| Compound | Space group | Case | Theory | Remark | Result | lab value |
|---|---|---|---|---|---|---|
| ruthenium (Ru) | Im-3m | - | DFT (PBE) | - | V/N 14 A^3/atom | Ru (P63/mmc): volume 13.57 Å³/atom (diffraction) |
| Fe2Co2N | P4/mmm | - | LAK | - | magnetization M 1.8 Bohr magnetons per atom | - |
| La2CdSe4 | I-42d | - | PET-MAD-S 1.6 (machine-learned potential) | - | ΔEf -1.8 eV per atom | - |
| FePtPdNi | Cmmm | +1.5% biaxial strain in the (001) plane | PET-OMat-S (machine-learned potential) | - | E(ε) − E(0) 6.155 meV/atom; half-trace of the in-plane stress tensor (compression negative) 4.785 GPa | - |
| ScInO2Se | P2/m | at 20 GPa | DFT (PBEsol) | - | maximum first-shell bond length around scandium 1.941 Å; ΔV/V0 -15.26 % | - |
| TaTiSi2 | Cmmm | - | DFT-LDA | - | ΔEf -0.5 eV per atom | - |
| Mg2CdZnO4 | Pm | - | DFT (PBEsol) | - | incompressibility 120 GPa | - |
| Cs2Pb2Br5I | Cmmm | +0.8% biaxial strain in the (010) plane | PET-OMat-S (machine-learned potential) | - | E(ε) − E(0) 0.762 meV/atom; half-trace of the in-plane stress tensor (compression negative) 0.334 GPa | - |
| Sr2HfSnO6 | I4/m | - | DFT (PBEsol) | - | mass density 7.069 g/cm³; nearest-neighbor distance averaged over all atoms 2.164 Å; lattice parameter along the a axis 5.698 Å; lattice parameter c 8.226 Å; average Sn-site bond length (6 nearest neighbors) 2.057 Å | - |
| SiTe3O | Cm | - | rev-vdW-DF2 | - | ΔEf -0.1 eV per atom | - |
| CdZn2S2Te | Imm2 | - | r2SCAN+D3(BJ) | - | electron effective mass m* 0.14 m_e | - |
| zirconium titanate (ZrTiO4) | Cmmm | +3% uniaxial strain along [001], other dimensions held | DFT (PBEsol) | - | theoretical Eg 2.0 eV | unstrained ZrTiO4 (alloy, Pbcn): band gap 3.65 eV (diffuse reflectance at room temperature) |
| Cu3SbS3 | R3c | - | DFT (PBEsol) | - | theoretical Eg 0.7 eV | Cu3SbS3 (phase not stated): band gap 1.83 eV (approximate value) |
| CaIn | Pm-3m | - | DFT (PBE) | - | elastic stiffness c44 34.65 GPa; Poisson's ratio νH in the Hill approximation 0.269 | - |
| CsAlSe2 | Fd-3m | - | MACE-MPA-0 (machine-learned potential) | - | ΔEf -0.8 eV per atom | - |
| TiMoSe4 | P-6m2 | - | DFT (PBE) | - | electronic DOS in a window of about ±0.2 eV centered on the Fermi energy 0.219 states/eV per atom | - |
| Au2GaAl3 | Pmmm | at 6 GPa | PET-OMAD-S (machine-learned potential) | - | V/N 18 A^3/atom | - |
| AgGa4 | Ccce | - | r2SCAN meta-GGA | - | ΔEf 0.1 eV per atom | - |
| NaAgCrF6 | P321 | - | PBE+U | - | lattice parameter along the a axis 9.397 Å; lattice parameter c 5.054 Å | - |
| CuInW2O8 | P2 | - | PBE+U | - | theoretical direct band gap 1.008 eV | - |
| Pb2SnSSe2 | Immm | +1.5% uniaxial strain along [100] | PET-OMat-S (machine-learned potential) | - | V/N 29 A^3/atom | - |
| Ge2SSe | - | atomically thin sheet, -1.2% biaxial strain in its plane | DFT (PBEsol) | doubtful | electron effective mass m* 0.26 m_e | - |
| 2H-aluminum phosphide | - | +1% uniaxial strain along [1-100] | GW (G₀W₀@PBE) | - | theoretical Eg 2.7 eV | unstrained AlP (phase not stated): band gap 2.45 eV (approximate) |
| GeSi3O8 | C2 | +0.8% uniaxial strain along [010] | rigid-ion Morse (force field) | - | V/N 15 A^3/atom | - |
| B2 NbRu | - | on the lattice of HfRu | DFT-LDA | - | electronic DOS in a window of about ±0.2 eV centered on the Fermi energy 1.646 states/eV per atom; mean magnitude of the group velocity on the Fermi surface 3.110 10⁵ m/s | - |
| LaCrGe3 | P63/mmc | - | DFT (PBEsol) | - | electronic DOS in a window of about ±0.2 eV centered on the Fermi energy 0.395 states/eV per atom; spin polarisation near the Fermi level -31.14 %; largest atomic spin magnetic moment 1.853 μB | ordered moment 1.22 μB (hexagonal BaNiO3-type, for Cr, neutron diffraction) |
| FeSi-type manganese monosilicide | - | +2% biaxial strain in the (111) plane | DFT (PBE) | - | electronic DOS in a window of about ±0.2 eV centered on the Fermi energy 0.649 states/eV per atom; spin polarisation near the Fermi level -50.50 %; largest atomic spin magnetic moment 1.044 μB; E(ε) − E(0) 12.08 meV/atom; half-trace of the in-plane stress tensor (compression negative) 8.182 GPa | unstrained MnSi (B20, P213): ordered moment 0.4 μB (for Mn, approximate, helical ordered state) |
| SnSSe | P63mc | - | rSCAN | - | theoretical direct band gap 1.197 eV | - |
| cesium tellurium chloride (Cs2TeCl6) | Fm-3m | - | GLLB-SC | - | theoretical Eg 3.8 eV | optical gap 2.51 eV (powder, optical absorption edge) |
| GeSi5 | P3m1 | - | DFT (PBE) | - | Debye temperature (elastic) 556.6 K | - |
| MoSeTe | R3m | +2.4% biaxial strain in the (0001) plane | PET-OMat-S+D3(BJ) (machine-learned potential) | without LO-TO splitting | highest-frequency Γ mode without LO–TO splitting 309 cm^-1 | - |
| DyHf2Zr | Pmm2 | - | PET-OMat-S (machine-learned potential) | without LO-TO splitting | highest-frequency Γ mode without LO–TO splitting 149 cm^-1 | - |